Computed values

| Formula | Space group | System | Theory | Result | experiment |
|---|---|---|---|---|---|
| NbAs2 (niobium diarsenide) | I4/mmm | on the lattice of NbSi2 | GGA-PBE | lowest q = 0 optical phonon frequency ν_opt (minus sign if imaginary) 209.5 cm^-1 | - |
| ordered AlP0.5As0.5 | R3m | - | r2SCAN+D4 | m_e* 0.32 m₀ | - |
| rock-salt SrO | Fm-3m | +2% uniaxial strain along [001], other dimensions held | GGA-PBEsol | average nearest-neighbour interatomic distance 2.567 angstrom; d_min(O–first shell) 2.567 angstrom; longest O–neighbour distance in the first coordination sphere 2.618 angstrom | - |
| ordered Hf0.5Zr0.5N | P4/mmm | - | LDA | second-order elastic constant C13 112.5 GPa; second-order elastic constant C33 657.1 GPa; second-order elastic constant C44 128.0 GPa; Poisson's ratio ν_H in the Hill approximation 0.255; isotropic aggregate V_P 6.963 km/s; polycrystalline shear wave velocity 3.994 km/s | - |
| orthorhombic lanthanum dititanate | Cmc2_1 | - | GGA-PBE | V/N 13.0 Å3/atom | La2Ti2O7 (P21): volume = 12.65 Å³/atom (diffraction) |
| SrBaRu2O6 | P4/mmm | - | GGA-PBEsol | spin polarization near the Fermi level 5.54 % | - |
| Se (selenium) | Pmma | +3% biaxial strain in the (001) plane, other dimensions held | r2SCAN+D3(BJ) | average nearest-neighbour interatomic distance 2.620 angstrom; d_min(Se–first shell) 2.620 angstrom; longest Se–neighbour distance in the first coordination sphere 2.781 angstrom | - |
| FeCo2Ni4Au | Pmm2 | -2% biaxial strain in the (100) plane | MACE-MPA-0 (machine-learned potential) | V/N 11.8 Å3/atom | - |